Simulation summary

compound & symmetry & lab value & functional & ΔEf [eV per atom] \\
\hline
hexagonal Ni3HfB4 & P63/m & - & PBE & -0.39 \\
tetragonal ordered Zr0.5Ti0.5O2 & I41/a & ZrTiO4 (alloy, Pbcn): formation enthalpy -2024 kJ/mol (298 K, oxide-melt solution calorimetry) & r2SCAN & -3.54 \\
monoclinic CrIn2CoO6 & P21/c & - & r²SCAN+U & -1.81 \\
USbN & I4/mmm & - & r²SCAN+rVV10 & -1.17 \\
cubic CuZr & Pm-3m & - & PBE & -0.12 \\
trigonal Al2Ni3Ta & P-3m1 & - & r2SCAN & -0.51 \\
orthorhombic KHg2SO3Cl3 & Cmc21 & - & r²SCAN+rVV10 & -1.28 \\
hexagonal Ga4YbEu & P-6m2 & - & r2SCAN & -0.65 \\
cubic PaO & Fm-3m & - & r2SCAN & -2.57 \\
tetragonal NbBaLiO4 & I-4 & - & r2SCAN & -2.92 \\
tetragonal Cr2RbPS & I4mm & - & r2SCAN & -0.70 \\
trigonal MgLi2S2 & P3m1 & - & r2SCAN & -1.52 \\
tetragonal ordered LiTa0.5Nb0.5O2 & I-4m2 & - & r2SCAN & -2.33 \\
rhombohedral MoCs3O3 & R-3 & - & r2SCAN & -1.68 \\
monoclinic ordered Rb0.5Na0.5FeO2 & Pc & - & PBE & -1.49 \\
rhombohedral W2CCl2 & R-3m & - & r²SCAN+rVV10 & -0.35 \\
rhombohedral VCrAl2O6 & R3 & - & r²SCAN+U & -2.89 \\
orthorhombic Bi2KCl7 & Cmmm & - & r²SCAN+rVV10 & -1.40 \\
tetragonal MgCaSi & P4/nmm & - & PBE & -0.42 \\
monoclinic RhSCl & P21/m & - & r²SCAN+rVV10 & -0.78 \\
tetragonal VPb2O4 & I4/mmm & - & r2SCAN & -1.77 \\
monoclinic MoGa3O6 & P21/m & - & r²SCAN+U & -2.11 \\
Sc5As3P & P4/nmm & - & r2SCAN & -1.44 \\
orthorhombic TiCr2La2BaO9 & Cmmm & - & r²SCAN+U & -3.25 \\
Na2MnCl4 & Pbam & - & r²SCAN+rVV10 & -1.94 \\
monoclinic BiRb4Br3 & P21/m & - & HSE06+D3 & -1.54 \\
tetragonal MgCs2I2Cl4 & P4/mmm & - & r²SCAN+rVV10 & -1.79 \\
monoclinic ZnCu2NiLi2 & C2/m & - & r2SCAN & -0.09 \\
orthorhombic RhSmGe & Pnma & - & PBE & -0.92 \\
rhombohedral CaGe2P2 & R-3m & - & r2SCAN & -0.48 \\
tetragonal AlScP2 & I-42d & - & r²SCANh & -0.92 \\
orthorhombic IrCuS3 & Cmc21 & - & r²SCANh & -0.52 \\